HSE06 run on FeIr2Zn (R-3m, rhombohedral), tetrahedral spin order finished: calculated bandgap = 0.00 eV
HSE12s run on Rb2Zn2PAs (P3m1) finished: calculated bandgap = 0.60 eV
PBEsol+SOC run on LaNiO6Br (P312, trigonal) (remark: not the ground state) finished: calculated bandgap = 0.74 eV
HSE06 run on Mg2Pb5S5Se2 (Cm) finished: calculated bandgap = 1.10 eV
r2SCAN+SOC run on YRh2B2C (I4/mmm, tetragonal), at a pressure of 5 GPa finished: calculated bandgap = 0.00 eV
PBEsol run on Mn2FeCo4Ni5 (Pmm2, orthorhombic) finished: calculated bandgap = 0.00 eV
HSE12s run on Ti6C (P-31m, trigonal), cell parameters taken from Hf6C finished: calculated bandgap = 0.00 eV
WC run on PbGeSi (P-3m1, trigonal) finished: calculated bandgap = 0.00 eV
BEEF-vdW run on Ag2Cu5 (I4/mmm, tetragonal), I4/mmm symmetry prior to optimization finished: calculated bandgap = 0.00 eV
r2SCAN run on VRe (P21/m, monoclinic), shear strain of +4.5% between the [010] and [100] directions finished: calculated bandgap = 0.00 eV
DD-PBE0 run on stishovite (silica) (P42/mnm, tetragonal) finished: calculated bandgap = 9.22 eV [measured: optical gap 8.75 eV (single crystal, 290 K, optical absorption threshold)]
evGW@r2SCAN run on chalcostibite copper antimony disulfide finished: calculated bandgap = 1.37 eV [measured: band gap 1.5 eV (approximate)]
evGW0@r2SCAN run on C16H4Cl4N4 (P-1, triclinic), (010) in-plane biaxial strain of +1%, no out-of-plane cell relaxation finished: calculated bandgap = 3.36 eV
LAK run on RhCo6Pd (P-6m2, hexagonal) finished: calculated bandgap = 0.00 eV
M05-2X run on C7H5Br2NO2 (P-1, triclinic), uniaxially strained by +1% along [010] finished: calculated bandgap = 6.41 eV
WC run on HfNiGe2 (Pmn21, orthorhombic) finished: calculated bandgap = 0.00 eV